LDA predicts that Ba3V2O7 [I4/mmm] (no spin) has a D(E) averaged from about 0.4 eV below to about 0.4 eV above EF of 0.347 states/eV per atom.

r2SCAN+rVV10 gives ordered Sn0.75Ge0.25 [I-42d] a calculated energy band gap of 0.0 eV.

rev-vdW-DF2 predicts that Sc2Te [P-3m1] has a D(E) averaged from about 0.2 eV below to about 0.2 eV above EF of 1.100 states/eV per atom.

HSE06@PBE predicts that InAl5N6 [P3m1] has a calculated minimum direct band gap of 2.620 eV.

SCAN gives Ga2AlB2P5 [R3m] (+2% uniaxial deformation along [0001], cell otherwise fixed) a calculated minimum direct band gap of 1.172 eV.

PET-OMat-S (machine-learned potential) predicts that ScAsS [P4/nmm] has a bulk modulus B0 of 89 GPa.

PBEsol predicts that FeCoSi [P3m1] (-1% biaxial strain in the (11-20) plane) has an atomic volume of 10 A^3/atom.

MACE-MPA-0 (machine-learned potential) predicts that Y2PdZnO6 [R-3] has a bulk modulus B0 of 99 GPa.

PBEsol predicts that PtPdNiGa [Pmmm] has a D(E) averaged from about 0.2 eV below to about 0.2 eV above EF of 0.897 states/eV per atom, an average vF of 2.745 10⁵ m/s, a spin polarisation in the vicinity of the Fermi level of -24.67 % and a largest on-site spin moment of 0.378 μ_B.

MACE-MPA-0 (machine-learned potential) gives ScInTe2 [R-3m] a bulk modulus B0 of 28 GPa.

PBEsol gives PtCo3Ni [R3m] (-1.5% [010] uniaxial strain) a lattice parameter c of 30.62 Å, a density of 12.35 g/cm3, a mean nearest-neighbour distance of 2.449 Å, a distance from nickel to the closest atom in its first coordination shell of 2.431 Å, a distance from Ni to its farthest first-shell neighbor of 2.653 Å and a mean ε_trans of 0.414 %.

PBEsol predicts that Na2AgTlF6 [R3] (under biaxial strain of -3% in the (11-20) plane) has a calculated minimum direct band gap of 0.728 eV.

r2SCAN gives Ti2TaVN2 [P4mm] (under biaxial strain of -0.5% in the (100) plane) a spectral reflectance at 589 nm of 53.91 %, a refractive index at 589 nm of 2.842, an imaginary part of the refractive index at 589 nm of 3.147, a refractive index at 193 nm of 1.691 and an imaginary part of the refractive index at 193 nm of 2.326.

HSE06+D3 gives SbNO2F6 [Cmmm] (pressurized to 8 GPa) a calculated energy band gap of 6.3 eV.

PBEsol gives a two-dimensional (2D) nanosheet of FeCl2 (with the lattice vectors of CuCl2) a mean nearest-neighbour distance of 2.402 Å, a z_max − z_min of the atomic positions of 2.682 Å and a mean distance d_avg of the 4 nearest atoms from the Fe site of 2.402 Å.

HSE06 predicts that Sc2W2BC2 [P1] (-0.8% biaxial strain in the (001) plane) has a D(E) averaged from about 0.4 eV below to about 0.4 eV above EF of 0.318 states/eV per atom, a strain energy Es of 2.281 meV per atom and an average in-plane stress (tensile positive) of -3.469 GPa.

r2SCAN predicts that SrZnO2 [R-3m] has an atomic volume of 19 A^3/atom. In the lab, SrZnO2 (Pnma) shows a volume of 13.90 Å³/atom (diffraction).

r2SCAN predicts that Y3Sc2SiTe5 [C2/m] (under biaxial strain of -1.6% in the (010) plane) has an atomic volume of 29 A^3/atom.

B3LYP predicts that Zn6MnO8 [Fm-3m] has a largest on-site spin moment of 2.931 μ_B.

rMS-RPBEl gives Mg2HfSbO6 [R3] an atomic volume of 12 A^3/atom.

PBEsol predicts that Ba4Hf3O10 [I4/mmm] (remark: without LO-TO splitting) has a highest optical phonon frequency at Γ of 715 1/cm.

r2SCAN+D4 predicts that In4SiS3 [P2/c] has a D(E) averaged from about 0.4 eV below to about 0.4 eV above EF of 0.229 states/eV per atom and an energy relative to the I4/mmm ordering of 9.378 meV per atom.

LDA gives Hf4GaSe8 [F-43m] (remark: doubtful: it includes the strain energy of another functional's geometry) an E_f of -1.2 eV per atom.

MS1 gives SrMgSn2O6 [R3] (with the lattice vectors of MgCdSn2O6) (remark: doubtful) an orientationally averaged effective hole mass (harmonic average) of 3.000 mₑ.

r2SCAN predicts that TaMo7 [P4/mmm] (-2.4% uniaxial strain along [110]) (remark: doubtful) has a D(E) averaged from about 0.2 eV below to about 0.2 eV above EF of 0.462 states/eV per atom.

HSE06 gives HfSnPt2S8 [P2/m] (under biaxial strain of -2% in the (001) plane) a calculated minimum direct band gap of 1.837 eV.

r2SCAN predicts that BeCu2PbSe4 [I-42m] has a calculated energy band gap of 0.0 eV.

r2SCAN gives TlCuSe [P63/mmc] an onset of the high-absorption region (α ≥ 10/μm) of 1.773 eV, a spectral reflectance at 589 nm of 39.91 %, a refractive index at 589 nm of 4.247, an imaginary part of the refractive index at 589 nm of 0.860, a refractive index at 193 nm of 1.446 and an imaginary part of the refractive index at 193 nm of 1.905.

r2SCAN gives MoNi5Al4 [P4/mmm] (under biaxial strain of +1% in the (001) plane) an atomic volume of 12 A^3/atom.

LAK predicts that CsKInBi [R3m] (pressurized to 2 GPa) has an orientationally averaged effective hole mass (harmonic average) of 0.576 mₑ.

LDA gives GeP4S7 [P-3m1] an electron effective mass of 0.24 mₑ.

HSE06 gives Pb3CdS3Se [R3m] a calculated minimum direct band gap of 1.139 eV.